DFT results

Compound & Space group & Case & observed & Functional & Result \\
\hline
wurtzite AsB & - & +1% biaxial strain parallel to (10-10) & unstrained AsB (F-43m): volume = 13.63 Å³/atom (diffraction) & DFT (r2SCAN) & mean atomic volume 14 Å^3/atom \\
AsBi2Ga4Sb & I-4 & - & - & MGGAC & computed energy band gap 0.4 eV \\